Simulation summary

Calculations on SnGe in P3m1 with DFT (r2SCAN) yield a lattice constant a of 4.325 Å and a lattice constant c of 14.27 Å.
Calculations on Bi2Sb2S3Se3 in Pm with optB88-vdW (remark: doubtful: it includes the strain energy of another functional's geometry) yield a formation energy of -0.37 eV/atom.
With DFT-PBE, we obtain for intermetallic Ti6InGa in P-6m2, No. 187 a density of states within about 0.4 eV of the Fermi level of 1.105 states/eV per atom.
Calculations on As2Se3 in C2/m, No. 12 with SevenNet-l3i5+D3(BJ) (machine-learned potential) yield a volume of 23.1 Å³/atom. Experimentally, it has a volume of 23.13 Å³/atom (diffraction).
With DFT-PBE, we obtain for a (0001)-oriented surface of intermetallic W2Mo5 in R-3m, No. 166 (thickness t = 6.3 Å) (remark: doubtful: it includes the strain energy of another functional's geometry) a surface energy of 3.14 J/m2.
Calculations on an indium-for-calcium substitution (10-fold site) in Ca3SiO in Imma, No. 74 (16.7% In substitution) with DFT-PBE yield a theoretical gap between filled and empty levels of 0.000 eV.
Calculations on a (0001)-oriented surface of C40 NbSi2 in P6_222, No. 180 (thickness t = 8.8 Å) with DFT-PBE yield a surface energy of 2.25 J/m2.
With DFT-PBE, we obtain for the (100) surface of Ru3Pt in Imm2 (5.4 Å film) a density of states within about 0.2 eV of the Fermi level of 1.535 states/eV per atom.
Calculations on silicon on a lattice site in diamond (C) (1-in-54 replacement) with DFT-PBEsol yield a substitution energy of 4.30 eV.
Calculations on the (111) surface of VPt3 in Pm-3m (6.7 Å film) with CHGNet 0.3.0 (machine-learned potential) yield a surface energy of 0.88 J/m2.
With DFT-PBE, we obtain for a (10-10)-oriented surface of cesium thallium iodide CsTlI2 in P-3m1, No. 164 (thickness t = 18.0 Å) a mean distance to the nearest neighbour of 3.577 Å, a distance between the film's outermost nuclei of 15.74 Å and a shortest distance between two atoms of 3.375 Å.
With PET-OMAD-S (machine-learned potential), we obtain for the (001) surface of Ru2Si in Pnma (3.7 Å film) a surface energy of 2.70 J/m2.